Formula	Symmetry	System	Method	Remark	Result	experiment
PbSnO2	P4mm	-	DFT (r2SCAN)	-	total magnetic moment per atom 0.00 μB per atom	-
tetragonal CuCdAuSiTe4	I-4, No. 82	temperature: 600, bands: hse06, carriers: electrons, doping: 19	phonons at Γ and the response to a field (r2SCAN+rVV10)	-	AMSET input static dielectric constant ε0 15.0; effective polar optical phonon energy 13 meV	-
monoclinic LiGaGe2Si5As2	P2_1/m, No. 11	-	hybrid DFT (HSE06)	-	theoretical lowest direct bandgap 0.83 eV	-
orthorhombic thallium copper hafnium telluride TlCuHfTe3	Cmcm, No. 63	-	r2SCAN+rVV10	-	atomic volume 27.7 Å³/atom	-
Li6Mg2CdSi3Te12	I-4	-	r2SCAN with the gap of HSE06, with independent particles	-	imaginary refractive index k of the film at 248 nm 1.58; film n at 248 nm 2.78	-
tetragonal AlTaO4 (aluminum orthotantalate)	I4_1md, No. 109	-	r2SCAN, at 300 K with vibrations	-	vibrationally corrected r²SCAN volume at 300 K 10.40 Å³/atom	AlTaO4 (C2/m): volume 11.73 Å³/atom (diffraction)
LiAl2TaN4	Pmn21	-	DFT (r2SCAN)	-	formation energy from the elements -1.36 eV/atom	-
AlNbO4	I41md	-	DFT (r2SCAN)	-	density ρ 4.93 g/cm^3; E_hull (compound itself excluded from the hull) 58 meV per atom; cohesive energy Ec 6.60 eV/atom	-
beta-tetrabromogermane	-	-	PBEsol, with HSE06's band energies	not converged	electron transport lifetime τtr 12 fs; electron mobility along the highest-mobility axis (full matrix elements) 18 cm²/Vs; n-type Seebeck coefficient magnitude predicted by that model for 10¹⁸ carriers/cm³ 450 μV K⁻¹; HSE06 electron DOS effective mass 1.33 m0; μ(m*_DOS/m0)^(3/2) for electrons 19 cm²/Vs	-
orthorhombic Cu2OF2	Fddd, No. 70	-	hybrid DFT (HSE06)	the magnetic order is undecided	total magnetic moment per atom 0.00 μB per atom	-
GaGeSe	R-3m	-	r2SCAN+D4	-	compression modulus 36 GPa	-
triclinic Ti5O9(SO4)	P-1, No. 2	-	hybrid DFT (HSE06)	-	theoretical Eg 4.29 eV	-